DFT results

With revPBE, we obtain for scheelite-type BaWO4 (remark: without LO-TO splitting) a highest phonon wavenumber at q = 0 (without LO–TO splitting) of 897 cm^-1. Experiment gives BaWO4 (I41/a) a highest zone-centre phonon of 925 cm⁻¹ (spontaneous Raman). With vdW-DF2, we obtain for Th3P4-type La3Te4 a heat of formation of -1.59 eV per atom. With r²SCAN+D4, we obtain for GdIn3 (Pm-3m) (remark: in its own antiferromagnetic order) a net magnetization of 0.00 Bohr magnetons per atom. Calculations on monoclinic NaBa2Cu3S5 (sodium barium copper sulfide) (No. 12) with r²SCAN+D4 yield a cell length a of 16.446 Å, a unit cell dimension b of 5.493 Å, a unit-cell edge length c of 10.362 Å and an interaxial angle β of 98.45 °. With revPBE+D3, we obtain for tetragonal Na2Ti2Sb2O (No. 139) a longitudinal sound speed of 4.55 km/s, a transverse sound velocity of 2.40 km/s and a TD of 291 K. Experiment gives Na2Ti2Sb2O (I4/mmm) a Debye temperature of 209 K (calorimetric, low-temperature heat capacity fit). Calculations on Ba2GdNbO6 (I4/m) with r²SCAN0 yield a heat of formation of -3.37 eV per atom. Calculations on CuAl2-type Zr2Ni with PBE0 yield a net magnetization of 0.00 Bohr magnetons per atom. With rev-vdW-DF2, we obtain for hcp Tm (No. 194) a bulk modulus B of 48 GPa. As measured, it has a bulk modulus of 44.5 GPa (hcp, 300 K). Calculations on orthorhombic CsCeCdSe3 (cesium cerium cadmium selenide) (No. 63) with vdW-DF3-opt2 yield a Ce spin magnetic moment ms of 0.99 μ_B. Calculations on MgAl2O4 spinel (Fd-3m) with r²SCANh yield a bulk modulus B of 206 GPa. When MgAl2O4 (Fd-3m) is measured, the bulk modulus is 196.9 GPa (spinel). With SCAN, we obtain for alpha-KHF2 (I4/mcm) a cell volume per atom of 13.0 Å3/atom. Measurements on KHF2 (I4/mcm) find a volume of 13.68 Å³/atom (diffraction). With HLE17, we obtain for orthorhombic Cs2CdGe3S8 (No. 19) (after r2SCAN+rVV10 structural relaxation) a calculated energy band gap of 2.79 eV. Experimentally, it has a band gap of 3.38 eV (orthorhombic). With vdW-DF2, we obtain for α-SrSiO3 (C2/c) a heat of formation of -3.26 eV per atom. Measurements on it find a formation enthalpy of -1633.9 kJ/mol (298 K). With revTPSS, we obtain for β-K2CrO4 a calculated minimum direct energy gap of 3.13 eV. With DFT-r2SCAN, we obtain for LaV2Al20 (Fd-3m) a net magnetization of 0.00 Bohr magnetons per atom. Calculations on tetragonal BaMoO4 with revPBE, under hydrostatic pressure yield a bulk modulus B of 48 GPa. Experimentally, it has a bulk modulus of 56 GPa (scheelite, high-pressure synchrotron powder X-ray diffraction).